Task: estimate the BLYP+D3(BJ)-ATM result for BeZn3Te4 (P-43m) (+1.5% biaxial strain in the (001) plane) (remark: without LO-TO splitting).
Answer: ω_max(Γ) 421 cm-1

Task: estimate the PET-OMat-S (machine-learned potential) result for VTl2F4 (I4/mmm) (+2.4% biaxial strain in the (001) plane).
Answer: strain energy per atom 5.516 meV/atom and avg. in-plane stress (+ = tension) 1.910 GPa

Task: estimate the r²SCAN-L result for BaAg2Si2 (I4/mmm).
Answer: formation energy per atom -0.2 eV atom⁻¹

Task: estimate the DFT-HSE06 result for ZnHgWO4 (Cc).
Answer: computed bandgap 2.8 eV

Q: What does DFT-PBEsol give for Sc2SbBi (P63/mmc) (+1.5% biaxial strain in the (0001) plane, other dimensions held)?
A: The D(E) averaged from about 0.2 eV below to about 0.2 eV above EF is 0.237 states/eV per atom, the strain energy per atom is 5.190 meV/atom and the avg. in-plane stress (+ = tension) is 2.086 GPa.

Task: estimate the DFT-r2SCAN result for Zr6C (P-31m).
Answer: formation energy per atom -0.3 eV atom⁻¹

Q: What does LAK give for IrPtSi2 (Pmn21) (remark: doubtful: it includes the strain energy of another functional's geometry)?
A: The formation energy per atom is -0.7 eV atom⁻¹.

Q: What does r²SCAN+rVV10 give for ZnMg3SeTe3 (Pmm2)?
A: The computed bandgap is 2.1 eV.

Q: What does r²SCAN+rVV10 give for Sr2AgAuCo2Si4 (C222)?
A: The D(E) averaged from about 0.2 eV below to about 0.2 eV above EF is 0.381 states/eV per atom, the near-EF spin polarization is -7.26 % and the highest spin moment of any atom is 1.586 μB.

Task: estimate the HSE06+BSE result for KAlO2 (Pna21).
Answer: 589 nm refractive index with excitonic contributions included 1.679
As measured, KAlO2 (cubic, Fd-3m) has a refractive index of 1.603 (single crystal, at 589 nm).

Q: What does optB88-vdW give for SrCa2S3 (P-3m1)?
A: The directionally averaged hole effective mass (harmonic mean) is 0.497 m₀.

Q: What does AK13 give for MgZn2In2Se6 (P1) (+1% biaxial strain in the (100) plane)?
A: The computed direct band gap is 2.139 eV.

Q: What does DFT-PBEsol give for Na3In2GaO6 (C2/m)?
A: The effective mass of electrons is 0.28 m₀.

Q: What does vdW-DF2 give for B2NP (P-4m2)?
A: The effective mass of electrons is 0.39 m₀.

Task: estimate the DFT-r2SCAN result for CuRhSe2 (R-3m).
Answer: computed bandgap 0.0 eV

Task: estimate the Stillinger-Weber (force field) result for 4H-ZnS (P63mc) (+1.2% biaxial strain in the (0001) plane).
Answer: volume 20 Å^3/atom
When unstrained ZnS (4-layer polytype, P63mc) is measured, the volume is 19.81 Å³/atom (diffraction).

Task: estimate the DFT-r2SCAN result for Sc3Zr (P-6m2).
Answer: volume 24 Å^3/atom

Q: What does DFT-HSE06 give for OsSbS (P21/c)?
A: The computed direct band gap is 2.069 eV.
Experiment gives it a band gap of 1.2 eV (thermal gap, from data above 700 K, resistivity vs temperature).

Task: estimate the r²SCAN+D3(BJ) result for SrBi2O4 (C2/m) (-1.5% biaxial strain in the (100) plane).
Answer: largest Bi–ligand distance in the first coordination shell 2.256 Å

Task: estimate the DFT-r2SCAN result for CuO (I41/a).
Answer: D(E) averaged from about 0.4 eV below to about 0.4 eV above EF 0.444 states/eV per atom

Task: estimate the DFT-PBEsol result for TaV2N3 (P63mc).
Answer: single-crystal elastic constant C33 527.8 GPa, single-crystal elastic constant C44 42.28 GPa, Poisson's ratio νH in the Hill approximation 0.385, longitudinal sound velocity vl (polycrystalline) 6.492 km/s, transverse wave speed cT in a polycrystalline solid 2.810 km/s and θD from the mean sound velocity 422.6 K

Q: What does MACE-MPA-0 (machine-learned potential) give for SrS2 (Immm) (on the lattice of BaS2)?
A: The lowest zone-center optical phonon frequency (negative if imaginary) is 66.48 cm-1.

Q: What does MACE-MPA-0 (machine-learned potential) give for In3Ga2P2As3 (R3m)?
A: The bulk modulus B0 is 59 GPa.

Q: What does DFT-PBEsol give for La2Zn2Al4SiGe (Amm2)?
A: The volume is 19 Å^3/atom.

Task: estimate the DFT (LDA) result for Co2NiIn3 (C2/m).
Answer: D(E) averaged from about 0.2 eV below to about 0.2 eV above EF 0.671 states/eV per atom

Q: What does DFT-HSE06 give for Cd2Zn3Se3TeS (Cm) (on the lattice of Mg2Zn3Se3TeS)?
A: The mean NN distance is 2.460 Å and the average distance from the Cd site to its 4 nearest neighbors is 2.643 Å.

Task: estimate the DFT (LDA) result for NiZn3 (I4/mmm).
Answer: volume 12 Å^3/atom

Task: estimate the DFT-HSE06 result for NiLi3 (P4/mmm) (remark: doubtful: it relaxed to a cell whose proportions differ from the given one's by over 8%).
Answer: lowest zone-center optical phonon frequency (negative if imaginary) 116.4 cm-1

Task: estimate the PET-OMAD-S (machine-learned potential) result for TiSe (P-6m2) (remark: without LO-TO splitting).
Answer: ω_max(Γ) 297 cm-1

Task: estimate the rVV10 result for Hf2S3Te (Pm) (remark: without LO-TO splitting).
Answer: ω_max(Γ) 306 cm-1

Task: estimate the DFT-PBEsol result for Au2In2TeSe3 (P1).
Answer: longitudinal sound velocity vl (polycrystalline) 2.199 km/s, transverse wave speed cT in a polycrystalline solid 1.160 km/s and θD from the mean sound velocity 128.8 K

Q: What does PET-MAD-S 1.6 (machine-learned potential) give for Pt3Ag2Cu (P-3m1) (-1% uniaxial strain along [11-20])?
A: The strain energy per atom is 1.095 meV/atom and the uniaxial stress (tension positive) is -2.381 GPa.